Calculated properties

According to PET-OMat-S (machine-learned potential), IrPd [Fddd] has a B0 of 255 GPa.
At the DFT-PBEsol level, the (001) HoAu₂ surface [I4/mmm, tetragonal] (9.0 Å film) shows a total magnetic moment per atom of 1.16 Bohr magnetons per atom.
At the r2SCAN+rVV10 level, the (100) surface of Sc3NiC4 [Immm] (6.8 Å film) shows a surface formation energy of 2.50 J m⁻².
At the DFT (LDA) level, a neutral tantalum-on-niobium antisite (Ta_Nb) in TaNb₂WS₈ [Imm2, orthorhombic] (24-atom cell, from the pure elements) (remark: doubtful: it includes the strain energy of another functional's geometry) shows a formation energy E_f of 0.04 eV.
At the MS1 level, Ge substituting for As (site 1 of 2) in Ba8AgAs5 [I-4] (5% Ge) shows a net magnetic moment of the simulation cell (spin only) of 0.999 Bohr magnetons.
At the DFT-PBEsol level, a neutral He interstitial in Ca2FeSbO6 [P21/c] (40-atom cell) (remark: not the ground state) shows a net magnetic moment of the simulation cell (spin only) of 20 Bohr magnetons and a highest spin moment of any atom of 3.881 Bohr magnetons.
At the DFT-HSE06 level, the (100) LaRhSn₃ surface [I4mm, tetragonal] (7.1 Å film) (remark: doubtful) shows a N(E) within ~0.2 eV of EF of 0.406 states/eV per atom.
According to DFT-PBEsol, the (100) surface of ZrTiAs [I4/mmm] (5.6 Å film) has a N(E) within ~0.2 eV of EF of 1.491 states/eV per atom.
According to r2SCAN+SOC, Cd substituting for Zn (site 2 of 3) in Ca6Zn5Ga [C2/m] (1 in 15) has a N(E) within ~0.4 eV of EF of 0.563 states/eV per atom.
At the DFT-r2SCAN level, a molybdenum atom occupying a bismuth lattice site (Mo_Bi) (next to 4 Se and 2 Te) in Bi₃TeSe₃ [P2₁/m, monoclinic] (1 in 12) shows a N(E) within ~0.4 eV of EF of 0.314 states/eV per atom, a spin polarization around the Fermi energy of 4.78 %, a net magnetic moment of the simulation cell (spin only) of 4.143 Bohr magnetons and a highest spin moment of any atom of 2.510 Bohr magnetons.
At the DFT-r2SCAN level, a neutral hafnium-on-vanadium antisite (Hf_V) (site 2 of 2) in HfV₃C₄ [R3̄m, rhombohedral] (32-atom cell, from the pure elements) shows a formation energy E_f of -0.49 eV.
At the DFT-r2SCAN level, the (100) CaMgGa₂Al surface [I4̄m2, tetragonal] (8.5 Å film) (remark: doubtful) shows a N(E) within ~0.2 eV of EF of 0.358 states/eV per atom.
At the DFT-r2SCAN level, stannite Cu₂HgGeS₄ [I4̄2m, tetragonal] shows an a-axis lattice constant of 5.507 Å, a lattice constant c of 10.49 Å, a crystal density of 5.515 g cm⁻³, a mean distance to the closest neighbouring atom of 2.304 Å and a separation of the closest pair of atoms of 2.254 Å. In experiments on it, a = 5.49 Å and the density is 5.5339 g/cm³ (tetragonal, low-temperature modification, X-ray density).
According to r2SCAN+rVV10, an ultrathin sheet of WSnS₄ [C2/m, monoclinic] (1 layer) (remark: doubtful: it includes the strain energy of another functional's geometry) has a ΔEf of -0.35 eV/atom.
According to r2SCAN+rVV10, ScIn3GaN5 [R3m] has a ΔEf of -0.56 eV/atom.
According to DFT-PBEsol, the (101̄1) IrRh₂In₄ surface [R3̄m, rhombohedral] (7.7 Å film) has a N(E) within ~0.2 eV of EF of 0.645 states/eV per atom.
According to HISS+SOC, Co₄ZrNbGe₄ [Cmmm, orthorhombic] has a volume of 13.6 Å³ per atom.
At the r2SCAN+rVV10 level, a zirconium atom occupying a hafnium lattice site (Zr_Hf) in Hf₂Ta₃Nb₃C₈ [C2/m, monoclinic] (1 in 4) (remark: doubtful: it includes the strain energy of another functional's geometry) shows a ΔE_sub of 0.18 eV.
At the DFT-r2SCAN level, the (010) Mg₂CdTe₃ surface [Cc, monoclinic] (13.7 Å film) shows a surface formation energy of 0.33 J m⁻².
At the DFT-PBEsol level, a lithium atom occupying a magnesium lattice site (Li_Mg) in CaMgAg₄ [F4̄3m, cubic] (1 in 4) shows a ΔE_sub of 0.07 eV.
According to SevenNet-0 (machine-learned potential), Pd5Cu2Sb [I4/mmm] (remark: doubtful: it relaxed to a cell whose proportions differ from the given one's by over 8%) has a volume of 15.1 Å³ per atom.
At the DFT-PBEsol level, the (010) surface of Mn2HfWO8 [Cmmm] (7.0 Å film) (remark: not the ground state) shows a surface formation energy of 0.22 J m⁻².
At the AM05 level, the (001) Ta₂RuPt surface [C2/m, monoclinic] (14.5 Å film) (remark: doubtful: it includes the strain energy of another functional's geometry) shows a surface formation energy of 2.70 J m⁻².
At the DFT-PBEsol level, MgAg₂SiSe₄ [I4̄2m, tetragonal] shows an elastic modulus C13 of 49.90 GPa, an elastic modulus C33 of 70.26 GPa, an elastic modulus C44 of 19.78 GPa and a ν_VRH of 0.380.
According to DFT-PBEsol, a bismuth atom occupying a vanadium lattice site (Bi_V) in LuVO₄ [C2/c, monoclinic] (1 in 4) (remark: doubtful: it relaxed to a cell whose proportions differ from the given one's by over 8%) has a ΔE_sub of 6.39 eV.
According to DFT-PBEsol, Sn₂GeTe₄ [C2/m, monoclinic] has a ΔEf of -0.15 eV/atom.
According to DFT-PBEsol, a hydrogen atom occupying an oxygen lattice site (H_O) in Ca₄AsBiO [I4mm, tetragonal] (1 in 5) (remark: doubtful: the moment doesn't fit the electron count, so bands are partly filled on this k-mesh) has a calculated largest spacing between adjacent energy levels near the Fermi level of 1.053 eV and a calculated occupied-unoccupied gap of 0.000 eV.
According to r2SCAN+rVV10, the (001) Sc₆Rh₅Ge surface [Immm, orthorhombic] (6.8 Å film) has a surface formation energy of 1.86 J m⁻².
According to DFT-r2SCAN, a neutral Cu interstitial in CuNiIrS4 [Imma] (28-atom cell, from the pure elements) (remark: doubtful: it includes the strain energy of another functional's geometry) has a formation energy E_f of 1.00 eV.
According to BLYP, ScHfCu [I4mm, tetragonal] has a N(E) within ~0.2 eV of EF of 1.316 states/eV per atom and a Fermi velocity averaged over the Fermi surface of 2.264 10⁵ m/s.
According to DFT-HSE06, a neutral Sr interstitial in SrSe2 [C2/c] (24-atom cell) has a calculated occupied-unoccupied gap of 0.000 eV.
At the DFT-r2SCAN level, a hafnium atom occupying an yttrium lattice site (Hf_Y) in YIr₂Si₂ [Cmme, orthorhombic] (1 in 6) shows a N(E) within ~0.4 eV of EF of 0.410 states/eV per atom.